Calculated properties

HSE06 hybrid DFT predicts that Ga4Al2P5Sb (P3m1) (using the Ga4Al2As5Sb cell parameters) (remark: without LO-TO splitting) has a highest zone-center phonon frequency of 407 cm-1.
SevenNet-0 (machine-learned potential) predicts that Hf2IrSi2 (Immm) (remark: without LO-TO splitting) has a highest zone-center phonon frequency of 390 cm-1.
r2SCAN meta-GGA gives Cu2SnGaP4 (I-4) a resistivity from phonons at 300 K (in the basal plane) of 33.47 μΩ cm, a resistivity from phonons at 300 K (along c) of 25.91 μΩ cm, an electron-phonon coupling constant λ of 0.542 and an electrons' mean free path at 300 K of 7.398 nm.
DFT (PBEsol) predicts that LaNiN2 (P4/mmm) has a density of states within about 0.4 eV of the Fermi level of 0.880 states/eV per atom and a highest zone-centre vibration of the computed cell of 696.7 cm⁻¹.
HISS+SOC gives Zr2AuAg (Pmmm) (remark: doubtful: it relaxed to a cell whose proportions differ from the given one's by over 8%) a calculated band gap of 0.00 eV.
Experimentally, unstrained Fe3Pt (Pm-3m) has a volume of 12.97 Å³/atom (diffraction). MEAM (force field) gives L12 Fe3Pt (Pm-3m) (-1.5% biaxial strain in the (111) plane) a volume of 12.4 Å³/atom.
r2SCAN meta-GGA predicts that Na2WOCl5 (I4mm) has a volume of 25.4 Å³/atom.
SOGGA predicts that PbVO2H (P4/mmm) (remark: not the ground state; doubtful) has a formation energy of -1.19 eV/atom.
Stillinger-Weber (force field) gives zinc-blende mercuric sulfide (uniaxially strained by +1% along [001]) an energy relative to the unstrained cell of 0.392 meV/atom and a uniaxial stress, positive in tension of 0.504 GPa.
PBEsol+SOC gives Pt2Ni2GeSi (P4mm) a density of states within about 0.2 eV of the Fermi level of 0.135 states/eV per atom.
SevenNet-l3i5 (machine-learned potential) gives YNi2Zn (R-3m) a lowest optical phonon at the zone centre (negative if imaginary) of 73.71 cm⁻¹.
HSE06+D3 predicts that ordered MgBr0.5I1.5 (Pm) (uniaxially strained by +1.5% along [010]) has a volume of 33.7 Å³/atom.